compound & symmetry & case & theory & remark & result & experiment \\
\hline
ordered Hf₀.₅Zr₀.₅N & P-6m2 & neutral vacancy on the Hf sublattice (VHf), 36-atom simulation cell & r2SCAN & - & density of states N(E) averaged over approximately E_F ± 0.4 eV 0.252 states/eV per atom & - \\
Pb₁₀S₈TeSe & P-1 & - & r2SCAN & doubtful: it includes the strain energy of another functional's geometry & formation energy from the elements -0.66 eV/atom & - \\
MgCdS2 & R-3m & (11-20) surface, 3.8 Å film & PBE & - & ionization energy 5.66 eV & - \\
TiSiC₂(11-20) surface & R3m & film 6.3 angstroms in thickness & PBEsol & - & electron affinity 3.54 eV & - \\
Al4P3As & R3m & C substituting for As, 1 in 4 & MACE-MPA-0 (machine-learned potential) & - & substitution energy E_sub 1.44 eV & - \\
YAgTe₂(100) surface & P-42₁m & film 10.4 angstroms in thickness & PBEsol & - & γ_surf 0.53 J m⁻² & - \\
A15 Nb3Pb & Pm-3n & neutral H interstitial, 32-atom cell, Pb-rich & PBEsol & - & ΔE_f -0.36 eV & - \\
CsSb₂Se₄ & P-1 & neutral Se-on-Sb antisite defect (SeSb) (3-fold site), 28-atom simulation cell & PBEsol & - & mean radial displacement of the defect's first coordination shell (positive outward) 0.013 Å; displacement d_max of the most displaced host atom 0.760 Å & - \\
ordered Cs₀.₅K₀.₅Cl & P4/mmm & - & LDA & - & Debye temperature Θ_D from the average sound velocity 221.0 K & - \\
tetragonal SrRuO₃ & I4/mcm & - & HSEsol & - & computed band-gap energy 0.00 eV & SrRuO3 (Pnma): band gap 0 eV (a metal, no gap) \\
Ti₂NbN₃(001) surface & Immm & film 18.3 angstroms in thickness & PBE & - & ⟨d_NN⟩ 2.106 Å; z_max − z_min of the slab's atomic positions 16.81 Å; minimum distance between any two atoms 2.010 Å & - \\
LiCl & - & (10-10) thin film, thickness ≈ 14 Å, Br substituted for the outermost Cl & PBE & - & ⟨d_NN⟩ 2.376 Å; separation of the outermost nuclei along the surface normal 11.94 Å; shortest interatomic distance between a substituted site and the remainder of the film 2.413 Å & - \\